Computed values

Calculations on a sheet of PtAsF (+3% uniaxial strain in its plane, at right angles to a shortest lattice vector) with PBEsol yield a lowest zone-centre optic mode frequency (negative when imaginary) of 173.8 cm⁻¹.
Calculations on hexagonal MoW₄N₅ (P6̄m2, no. 187) with PBEsol yield a lattice constant a of 2.845 Å, a unit-cell parameter c of 14.36 Å, a ρ_calc of 14.86 g/cm3, an average nearest-neighbor distance ⟨dNN⟩ of 2.171 Å, a shortest N–neighbor distance in the first coordination shell of 2.146 Å and a largest N–ligand distance in the first coordination shell of 2.209 Å.
Calculations on a two-dimensional (2D) nanosheet of Mo₂SeS₃ (-1.6% biaxial strain in its plane) with GFN1-xTB (tight binding) yield a lowest zone-centre optic mode frequency (negative when imaginary) of 110.6 cm⁻¹.
Calculations on monoclinic Ta₂LuYO₈ (C2, no. 5) (+2% uniaxial strain along [010]) with r2SCAN yield a largest Ta–ligand distance in the first coordination shell of 1.948 Å and an average strain perpendicular to the loading direction of -0.402 %.
Calculations on orthorhombic W₃N₈ (Cmmm, no. 65) (+1% biaxial strain in the (100) plane) with PBE yield a density of electronic states g(E) within roughly 0.4 eV on either side of the Fermi level of 0.795 states/eV per atom, a strain energy per atom of 3.464 meV per atom and a ⟨σ∥⟩ (tension positive) of 4.571 GPa.
Calculations on SrCdSn2O6 (R3) with r2SCAN yield a calculated E_gap of 2.29 eV.
With PET-OMat-S (machine-learned potential), we obtain for MoCo2 (Fd-3m) a lowest zone-centre optic mode frequency (negative when imaginary) of -43.05 cm⁻¹.
With PET-OMat-S (machine-learned potential), we obtain for Ti3W3SiGe2 (P-62m) a cell volume per atom of 15.6 Å³/atom.
Calculations on CuInW2O8 (P2) with WC (remark: doubtful: it includes the strain energy of another functional's geometry) yield a formation energy per atom of -1.84 eV per atom.
With PBEsol, we obtain for PbHfO2 (R3m) a cell volume per atom of 18.1 Å³/atom.
Calculations on Pt3Ni4 (Cm) (spins ferromagnetic) with LDA yield a net spin moment of 0.53 μB/atom.
Calculations on monoclinic MoBiCrSb₃ (Pm, no. 6) with PBEsol yield a formation energy per atom of 0.22 eV per atom.
Calculations on tetragonal ZrGeO₄ (P4/nbm, no. 125) with rigid-ion Morse (force field) (remark: without LO-TO splitting) yield a highest Γ-point phonon frequency of 942 cm⁻¹. In experiments on ZrGeO4 (I41/a), the highest zone-centre phonon is 802 cm⁻¹ (powder, Raman spectroscopy).
Calculations on cubic ZnLiP (F4̄3m, no. 216) (+2% biaxial strain in the (001) plane, other dimensions held) with PBE (remark: doubtful) yield an εs of 17.6. As measured, unstrained ZnLiP (zincblende, F-43m) has a static permittivity of 9.6.
Calculations on Sn3C2Ge (C2221) with PBE yield a cell volume per atom of 20.1 Å³/atom.
Calculations on Ir with PW91 yield a B0 of 345 GPa. Experimentally, it has a bulk modulus of 355 GPa (fcc).